{"formula": "ordered CsSnBr0.5Cl2.5", "sg": "No. 139", "xc": "SevenNet-0 (machine-learned potential)", "formation energy per atom [eV atom⁻¹]": -1.50}
{"formula": "Sn2GeSe3", "sg": "No. 164", "case": "+1.5% (10-10) biaxial strain", "xc": "DFT-PBEsol", "cell volume per atom [Å³/atom]": 25.1}
{"formula": "HfSnO4", "sg": "No. 11", "case": "+1% (010) biaxial strain", "xc": "DFT-PBEsol", "CBM effective mass [m_e]": 0.41}
{"formula": "zinc-blende Si0.5Ge0.5", "sg": "No. 216", "xc": "Tersoff (force field)", "shear modulus (VRH average) [GPa]": 56.96, "E_VRH [GPa]": 140.1, "relative energy E_rel (reference: P3m1 structure) [meV atom⁻¹]": -1.39, "νH": 0.230, "estimated Vickers hardness (empirical correlation) [GPa]": 8.601, "longitudinal wave speed cL in a polycrystal [km/s]": 6.424}
{"formula": "Al2NP", "sg": "No. 187", "xc": "MACE-MPA-0+D3(BJ) (machine-learned potential)", "cell volume per atom [Å³/atom]": 15.7}
{"formula": "Ti2ZrCN2", "sg": "I4/mmm", "case": "-3% biaxial strain in the (110) plane", "xc": "DFT-r2SCAN", "relative change in the (110) interplanar spacing [%]": 1.472}
{"formula": "GaAlO3", "sg": "R-3", "xc": "r2SCAN+D4", "remark": "without LO-TO splitting", "top zone-centre optical mode [cm-1]": 738}
{"formula": "CdAs2", "sg": "I4122", "experimental value": "a = 7.954, c = 4.678 Å, density = 5.64 g/cm³ (tetragonal)", "xc": "DFT-r2SCAN", "cell parameter a [angstrom]": 8.051, "c lattice constant [angstrom]": 4.712, "density [g/cm^3]": 5.703, "mean nearest-neighbour (NN) spacing [angstrom]": 2.537, "shortest bond length from As to its first coordination sphere [angstrom]": 2.444, "maximum distance from As to its first-shell neighbors [angstrom]": 2.724}
{"formula": "NbP", "sg": "I41md", "experimental value": "C44 = 109 GPa (tetragonal non-centrosymmetric, single crystal, 77 K, ultrasound pulse-echo)", "xc": "optB88-vdW", "C44 [GPa]": 94.28, "νH": 0.261, "longitudinal wave speed cL in a polycrystal [km/s]": 7.129, "shear sound speed (polycrystalline) [km/s]": 4.056, "elastic Debye temperature θD [K]": 530.4}
{"formula": "ordered CuIn0.5Al0.5O2", "sg": "No. 12", "case": "uniaxially strained by +0.5% along [100]", "xc": "DFT-PBE", "CBM effective mass [m_e]": 0.52}
{"formula": "ordered MgS0.5Se0.5", "sg": "No. 166", "xc": "DFT (LDA)", "remark": "without LO-TO splitting", "top zone-centre optical mode [cm-1]": 352}
{"formula": "CsRbHfI6", "sg": "No. 216", "xc": "DFT-PBEsol", "νH": 0.277, "longitudinal wave speed cL in a polycrystal [km/s]": 1.938, "shear sound speed (polycrystalline) [km/s]": 1.076, "elastic Debye temperature θD [K]": 102.7}
{"formula": "ordered W0.5Mo0.5Te2", "sg": "No. 187", "xc": "optB88-vdW", "remark": "doubtful", "CBM effective mass [m_e]": 0.88}
{"formula": "ordered Sc1.5Al0.5BN3", "sg": "No. 8", "case": "under an applied pressure of 5 GPa", "xc": "DFT-PBE", "remark": "doubtful", "hole effective mass (harmonic mean over directions) [m_e]": 2.364}
{"formula": "ordered GeS0.25Se0.75", "sg": "No. 6", "case": "uniaxially strained by +0.5% along [001]", "experimental value": "GeS0.25Se0.75 (alloy, Pnma): band gap = 1.27 eV (nanostructure, diffuse reflectance)", "xc": "HSE06@PBE", "computed energy band gap [eV]": 1.17}
{"formula": "K4Sb2O5", "sg": "No. 38", "case": "uniaxially strained by -1.2% along [001]", "xc": "DFT-PBE", "σ_uniaxial (tensile > 0) [GPa]": -0.435}
{"formula": "Sb2Se2Te", "sg": "R-3m", "case": "+1% biaxial strain in the (0001) plane", "experimental value": "unstrained Sb2Se2Te (R3m): volume = 28.79 Å³/atom (diffraction)", "xc": "DFT (LDA)", "cell volume per atom [Å³/atom]": 27.1}
{"formula": "wurtzite InSb", "case": "initialized in the wurtzite phase", "experimental value": "InSb (F-43m): Knoop hardness = 2.2 GPa, longitudinal speed of sound = 3.7 km/s, transverse speed of sound = 1.91 km/s (293 K); InSb (sphalerite, F-43m): Poisson's ratio = 0.27; InSb (zincblende, F-43m): Debye temperature = 203 K (300 K)", "xc": "PET-MAD-S 1.6 (machine-learned potential)", "C44 [GPa]": 16.49, "νH": 0.298, "estimated Vickers hardness (empirical correlation) [GPa]": 3.078, "longitudinal wave speed cL in a polycrystal [km/s]": 3.552, "shear sound speed (polycrystalline) [km/s]": 1.905, "elastic Debye temperature θD [K]": 193.7}
{"formula": "Pb2SnCd2Se5", "sg": "No. 160", "xc": "DFT-PBEsol", "formation energy per atom [eV atom⁻¹]": -0.49}
{"formula": "Al3B3N5P", "sg": "No. 8", "xc": "PET-MAD-S 1.6 (machine-learned potential)", "remark": "without LO-TO splitting", "top zone-centre optical mode [cm-1]": 1227}
{"formula": "TaMoZr2Si4", "sg": "No. 47", "case": "under an applied pressure of 2.5 GPa", "xc": "DFT-PBEsol", "density of electronic states g(E) within roughly 0.2 eV on either side of the Fermi level [states/eV per atom]": 0.665}
{"formula": "elpasolite Cs2LiYCl6", "case": "uniaxially strained by +2% along [110]", "experimental value": "unstrained Cs2LiYCl6 (Fm-3m): band gap = 7.5 eV (estimate from optical spectroscopy)", "xc": "GW (G₀W₀@PBE)", "computed energy band gap [eV]": 7.73}
{"formula": "NaLaTi2O6", "sg": "P4/mmm", "xc": "DFT-PBE", "cell parameter a [angstrom]": 3.892, "c lattice constant [angstrom]": 7.871, "density [g/cm^3]": 4.925, "mean nearest-neighbour (NN) spacing [angstrom]": 2.098, "shortest bond length from Ti to its first coordination sphere [angstrom]": 1.894, "maximum distance from Ti to its first-shell neighbors [angstrom]": 2.042}
{"formula": "Sr2HfNbO6", "sg": "P4/mmm", "xc": "DFT-PBE", "remark": "doubtful: it includes the strain energy of another functional's geometry", "formation energy per atom [eV atom⁻¹]": -3.24}
{"formula": "ordered W0.75Mo0.25O3", "sg": "No. 75", "xc": "DFT-PBE", "remark": "doubtful", "c lattice constant [angstrom]": 8.122, "shortest bond length from W to its first coordination sphere [angstrom]": 1.736}
{"formula": "TeMoO6", "sg": "No. 123", "case": "under an applied pressure of 1.5 GPa", "xc": "MS2", "remark": "doubtful: the average over energy may be far from the value at the Fermi level itself, and can even change the other way", "density of electronic states g(E) within roughly 0.2 eV on either side of the Fermi level [states/eV per atom]": 0.062}
{"formula": "ordered HfSn0.5Ge0.5O4", "sg": "No. 71", "case": "under an applied pressure of 10 GPa", "xc": "DFT-PBE", "computed min. direct gap [eV]": 2.313}
{"formula": "SnSi2C3", "sg": "No. 36", "xc": "DFT-PBEsol", "remark": "without LO-TO splitting", "top zone-centre optical mode [cm-1]": 824}
{"formula": "ScMn6P4", "sg": "No. 187", "xc": "DFT-PBE", "formation energy per atom [eV atom⁻¹]": -0.73}
{"formula": "TiMo", "sg": "No. 65", "xc": "DFT-PBE", "density of electronic states g(E) within roughly 0.2 eV on either side of the Fermi level [states/eV per atom]": 1.222, "mean magnitude of the group velocity on the Fermi surface [10⁵ m/s]": 4.381}
{"formula": "CaMnSb2", "sg": "No. 139", "case": "under an applied pressure of 8 GPa", "xc": "DFT-r2SCAN", "cell volume per atom [Å³/atom]": 22.7}
{"formula": "PTeAsSe2", "case": "free-standing 2D crystal, +3% in-plane uniaxial strain perpendicular to the shortest lattice vector", "xc": "LAK", "remark": "doubtful: the k-points may have missed a band edge, or a crossing of bands", "ionization potential [eV]": 4.63}